We ran GGA-PBE on Y4InN5 [R-3m] (on the lattice of Sc4InN5) and found that its electron effective mass is 0.25 electron masses. When platinum diselenide [P-3m1] (on the lattice of PtS2) is calculated with LDA (VWN), the density of states within about 0.2 eV of the Fermi level is 0.293 states/eV per atom and the mean Fermi velocity is 5.475 10⁵ m/s. We ran GGA-PBEsol on WMo2 [P-3m1] and found that its formation energy is 0.00 eV per atom. We ran CHGNet 0.3.0+D3(BJ) (machine-learned potential) on wurtzite cadmium sulfide [P63mc] (+3% biaxial strain in the (0001) plane) and found that its lowest optical phonon at the zone centre (negative if imaginary) is 19.70 cm⁻¹. We ran GGA-PBEsol on YFeO3 [P63/mmc] (+3% biaxial strain in the (0001) plane) (remark: not the ground state) and found that its magnetic moment is 0.81 μB per atom. When Sn4PtSe10 [P-3m1] (+2% uniaxial strain along [11-20]) is calculated with rev-vdW-DF2, the density of states within about 0.4 eV of the Fermi level is 0.179 states/eV per atom, the energy relative to the unstrained cell is 2.519 meV/atom and the uniaxial stress, positive in tension is 1.611 GPa. When FeCoNi2 [Pmma] is calculated with PET-OMat-S (machine-learned potential), the volume is 11.0 Å³ per atom. When CoPtCu2 [P4mm] is calculated with MACE-MPA-0 (machine-learned potential), the shear modulus (Hill average) is 72.27 GPa, the Young's modulus (Hill average) is 189.1 GPa, the elastic constant C11 is 282.3 GPa, the elastic constant C12 is 78.48 GPa, the elastic constant C13 is 138.8 GPa and the elastic constant C33 is 203.0 GPa. When Li3PS2Se2 [P-42m] (Cmm2 order with 57% unlike pairs) is calculated with DFT-LDA (remark: doubtful: the cells may differ in a second way, such as a distortion that only some of them made, so their differences needn't come from the stated change), the volume is 20.0 Å³ per atom. We ran PBE0+D3(BJ) on BaCaTi2O6 [Pm] and found that its calculated band gap is 4.42 eV. When CeYCo6B4 [P6/mmm] (-3% biaxial strain in the (0001) plane) is calculated with GGA-PBEsol, the strain normal to the (0001) plane is 3.102 %. When Ti2W2AlC3 [P3m1] (-1% uniaxial strain along [0001]) is calculated with r²SCAN, the lattice constant a is 3.054 Å, the lattice constant c is 23.48 Å, the density is 9.217 g/cm³, the mean distance to the nearest neighbour is 2.207 Å, the shortest distance from C to its first shell of neighbours is 2.072 Å and the longest distance from C to its first shell of neighbours is 2.219 Å. We ran GGA-PBEsol on KLaZr2O6 [Pmm2] (on the lattice of KLaTi2O6) and found that its calculated smallest direct gap is 3.247 eV. We ran AM05 on Ti4AlGeC2 [P-6m2] and found that its formation energy is -0.82 eV per atom. We ran GGA-PBE on wurtzite AlAs [P63mc] and found that its volume is 23.5 Å³ per atom. As measured, AlAs (F-43m) has a volume of 22.67 Å³/atom (diffraction). When HfWO5 [Pmc21] (on the lattice of TiWO5) is calculated with revTPSS, the electron effective mass is 0.97 electron masses. We ran GGA-PBE on ferroelectric rubidium dihydrogen phosphate and found that its bulk modulus is 21 GPa. When CuPt-ordered In0.5Ga0.5P (+3% biaxial strain in the (0001) plane, other dimensions held) is calculated with HSE06@PBE, the calculated band gap is 1.06 eV. Measurements on unstrained In0.5Ga0.5P (CuPt-ordered, R3m) find a band gap of 1.85 eV (298 K, ordered alloy, smallest gap observed). We ran PBE+D3(BJ) on potassium triiodide [I4/mmm] and found that its mean Fermi velocity is 5.832 10⁵ m/s. We ran MACE-MPA-0 (machine-learned potential) on MgGeZnO3 [P3m1] and found that its elastic constant C11 is 88.60 GPa, its elastic constant C12 is 127.1 GPa, its elastic constant C13 is 47.27 GPa, its elastic constant C33 is 148.8 GPa and its elastic constant C44 is -47.78 GPa. When SnPtS2Se2 [P3m1] is calculated with PBE+D3(BJ), the formation energy is -0.43 eV per atom. We ran GLLB-SC on CdMgTe2 [P3m1] (-0.8% biaxial strain in the (0001) plane) and found that its hole mass (harmonic mean over directions) is 0.361 m_e. We ran GGA-PBE on NbW3CrN5 [P3m1] (-1.5% biaxial strain in the (0001) plane, other dimensions held) and found that its calculated band gap is 0.00 eV. We ran GW (G₀W₀@PBE) on marcasite-type iron diselenide (+1% biaxial strain in the (010) plane) and found that its calculated smallest direct gap is 0.779 eV. When AgCuNiBi [F-43m] is calculated with GGA-PBE, the volume is 17.3 Å³ per atom. When BaFe2HfO6 [P4/mmm] is calculated with MACE-MPA-0 (machine-learned potential) (remark: without LO-TO splitting), the highest zone-center phonon is 640 cm⁻¹. We ran GGA-PBEsol on fluorite-type Al2Cu (-3% biaxial strain in the (001) plane) and found that its density is 4.293 g/cm³, its mean distance to the nearest neighbour is 2.455 Å, its shortest distance from Al to its first shell of neighbours is 2.455 Å, its longest distance from Al to its first shell of neighbours is 2.455 Å and its strain normal to the (001) plane is 2.743 %. When unstrained Al2Cu (θ, I4/mcm) is measured, the density is 4.36 g/cm³. When Sr2GaVO6 [Fm-3m] is calculated with GGA-PBEsol, the Poisson's ratio (Hill average) is 0.259, the longitudinal speed of sound in a polycrystal is 7.400 km/s, the transverse speed of sound in a polycrystal is 4.220 km/s and the elastic Debye temperature is 621.5 K. When sulfur [P3121] is calculated with GGA-PBEsol, the mean electronic relative permittivity is 5.606, the long-wavelength refractive index (mean over directions) is 2.368 and the birefringence (extraordinary less ordinary index) is 0.854. As measured, S (Fddd) has a refractive index of 2.038 (native sulphur). As measured, S (α, orthorhombic, Fddd) has a size of the birefringence of 0.288 (at 589 nm). We ran r²SCAN+D3(BJ) on As2AlB3N6 [P3m1] (at 2 GPa) and found that its volume is 10.3 Å³ per atom. When Ni9Sn2Sb [I4/mmm] (+1.5% uniaxial strain along [100]) is calculated with GGA-PBE, the lattice constant c is 21.45 Å, the density is 9.396 g/cm³, the mean distance to the nearest neighbour is 2.600 Å, the shortest distance from Sn to its first shell of neighbours is 2.613 Å, the longest distance from Sn to its first shell of neighbours is 2.704 Å and the mean transverse strain is -0.548 %. When FeNi3B4 [Pm] is calculated with GGA-PBEsol, the formation energy is -0.36 eV per atom.